Computed values

Within HSE06, triclinic Ba4Hg2AsP3 in P1, no. 1 (P1 ordering, 44% unlike pairs) is found to have a theoretical bandgap of 0.9 eV.
Within PET-MAD-S 1.6 (machine-learned potential), orthorhombic Mg5Ag6Pb in Immm, no. 71 is found to have an E_form of -0.2 eV/atom.
rhombohedral Mg4Zn3O7 in R3m, no. 160 was studied in LAK, where its theoretical bandgap equals 3.3 eV.
Within PET-OMat-S (machine-learned potential), orthorhombic Ca2In in Cmcm, no. 63 (at p = 3 GPa) is found to have a cell volume per atom of 29 Å3/atom. When Ca2In (Pnma) at ambient pressure is measured, the volume is 32.53 Å³/atom (diffraction).
rhombohedral La2TiNiO6 in R-3, no. 148 was studied in PET-OMat-S (machine-learned potential) (remark: without LO-TO splitting), where its highest Γ-point phonon frequency equals 701 1/cm.
cubic CrAl in Fd-3m, no. 227 ((110)-plane biaxial strain: +1.5%) was studied in PET-OMat-S (machine-learned potential), where its cell volume per atom equals 13 Å3/atom.
monoclinic C3H6N2S in P2_1/c, no. 14 (at p = 2 GPa) was studied in rVV10, where its cell volume per atom equals 8 Å3/atom. In experiments on C3H6N2S (P21/c) at ambient pressure, the volume is 9.55 Å³/atom (120 K, diffraction).
Within sX-LDA, Ag3TeS3F in R3m is found to have a theoretical lowest direct band-gap energy E_dir of 2.326 eV and a hole effective mass mh* harmonically averaged over directions of 0.662 m_0.
rhombohedral Mg2ZrPbO6 in R3, no. 146 (constrained to the Mg2ZrSnO6 lattice) was studied in PBEsol, where its C33 equals 221.8 GPa, its C44 equals 80.37 GPa, its Poisson's ratio (Hill) equals 0.297, its longitudinal acoustic velocity (polycrystalline average) equals 6.398 km s⁻¹, its transverse elastic wave velocity in the polycrystal equals 3.437 km s⁻¹ and its ΘD (elastic) equals 508.6 K.
monoclinic SrCaLa2Ag2S6 in Pm, no. 6 was studied in HSE06, where its density equals 4.603 g/cm³, its ⟨dNN⟩ equals 2.705 Å, its a equals 8.413 Å, its b equals 4.012 Å, its lattice parameter c equals 8.879 Å and its lattice parameter β (conventional cell) equals 101.7 °.
Within r2SCAN, cubic PuRh3 in Pm-3m, no. 221 ((111)-plane biaxial strain: +2.4%) is found to have a cell volume per atom of 16 Å3/atom. As measured, unstrained PuRh3 (Pm-3m) has a volume of 16.11 Å³/atom (diffraction).
orthorhombic Ru3PtPdNi7 in Pmmm, no. 47 was studied in SevenNet-l3i5 (machine-learned potential) (remark: without LO-TO splitting), where its highest Γ-point phonon frequency equals 282 1/cm.